| Formula | Space group | System | experiment | Functional | Volume [Å³ per atom] |
|---|---|---|---|---|---|
| tetragonal Ca3Ga2O6 | I4/mmm, no. 139 | external pressure of 6 GPa | - | MACE-MPA-0 (machine-learned potential) | 12.2 |
| hexagonal CaAg3B | P-6m2, no. 187 | - | - | MACE-MPA-0 (machine-learned potential) | 18.8 |
| trigonal ordered NaSe0.75S0.25 | P3m1, no. 156 | - | - | DFT (PBEsol) | 24.0 |
| gamma-MgH2 | Pbcn | started as Pbcn | MgH2 (P42/mnm): volume 10.27 Å³/atom (diffraction) | DFT (r2SCAN) | 9.8 |
| rhombohedral perovskite lanthanum gallate | - | external pressure of 15 GPa | LaGaO3 (R-3c) at ambient pressure: volume 11.91 Å³/atom (diffraction) | AM05 | 11.0 |
| Al3BP4 | Amm2 | - | - | MACE-MPA-0+D3(BJ) (machine-learned potential) | 18.1 |
| orthorhombic Al3BP3As | Pmm2, no. 25 | biaxially strained by -0.75% in the (001) plane | - | DFT (r2SCAN) | 18.5 |
| rhombohedral ordered In0.75Ga0.25P0.25Sb0.75 | R3m, no. 160 | external pressure of 1 GPa | - | hybrid DFT (HSE06) | 30.5 |
| orthorhombic B4PAsSb2 | Pmm2, no. 25 | external pressure of 2 GPa | - | rSCAN | 15.0 |
| powellite (calcium molybdate) | - | biaxially strained by -0.5% in the (110) plane | unstrained CaMoO4 (I41/a): volume 12.99 Å³/atom (298 K, diffraction) | hybrid DFT (HSE06) | 13.0 |
| tetragonal Cs2SI4 | I4/mmm, no. 139 | - | - | PET-MAD-S 1.6 (machine-learned potential) | 51.5 |
| monoclinic molybdenum diarsenide | C2/m, no. 12 | C2 before optimization | MoAs2 (C2): volume 16.77 Å³/atom (diffraction) | DFT (PBEsol) | 16.6 |
| K3Bi3Te2SSe3 | Cm | - | - | optB88-vdW | 32.6 |
| rhombohedral PbB2SnO6 | R-3, no. 148 | under uniaxial strain of +1% in the [0001] direction | - | optPBE-vdW | 12.6 |
| triclinic Y3CuSe6 | P-1, no. 2 | - | - | DFT (PBEsol) | 24.1 |
| orthorhombic bismuth oxysulfide | Pnnm, no. 58 | external pressure of 8 GPa | - | DFT (PBEsol) | 16.2 |
| tetragonal CdAl2GeN4 | I-42m, no. 121 | - | - | DFT (PBEsol) | 11.7 |
| EuAl2GaSi | I4mm | - | - | LDA+U | 18.9 |
| trigonal Sn3Pb3Si2 | P3m1, no. 156 | - | - | DFT (PBEsol) | 32.8 |
| tetragonal KSrBi | P4/nmm, no. 129 | - | - | r2SCAN+D4 | 45.6 |
| trigonal BaMgO2 | P3121, no. 152 | - | - | DFT (r2SCAN) | 17.0 |
| tetragonal FeCo2PtN | P4/mmm, no. 123 | - | - | SevenNet-0 (machine-learned potential) | 10.7 |
| Au3TaSe2Te2 | Cmm2 | - | - | DFT (PBEsol) | 28.4 |
| MgSnO3 | Cmcm | - | - | MACE-MPA-0 (machine-learned potential) | 11.2 |
| trigonal boron monoselenide | P-3m1, no. 164 | - | - | r2SCAN+rVV10 | 16.5 |
| Sc2TiS4 | Cmmm | - | - | MACE-MPA-0 (machine-learned potential) | 19.1 |
| hexagonal LuTaN2 | P63/mmc, no. 194 | - | - | hybrid DFT (HSE06) | 11.5 |
| monoclinic YAlN2 | C2/m, no. 12 | - | - | DFT (r2SCAN) | 14.0 |
| TiNbGe | P4/nmm | - | - | SOGGA | 15.8 |
| Ru5Ir | P-62m | - | - | DFT (r2SCAN) | 13.6 |
| A15 V3As | - | - | - | MS1 | 13.0 |
| hexagonal Hf4GaPC2 | P-6m2, no. 187 | - | - | hybrid DFT (HSE06) | 15.7 |